Within PBE+D3(BJ), InAlS3 (Cm) (-1% uniaxial deformation along [010]) (remark: without LO-TO splitting) is found to have a maximum zone-center phonon frequency (no LO-TO splitting) of 417 cm-1. wurtzite GaN (P63mc) (-1% uniaxial strain along [1-100]) was studied in GFN1-xTB (tight binding) (remark: without LO-TO splitting), where its maximum zone-center phonon frequency (no LO-TO splitting) equals 462 cm-1. Experimentally, unstrained GaN (P63mc) has a highest zone-centre phonon of 692 cm⁻¹ (300 K, inelastic x-ray scattering).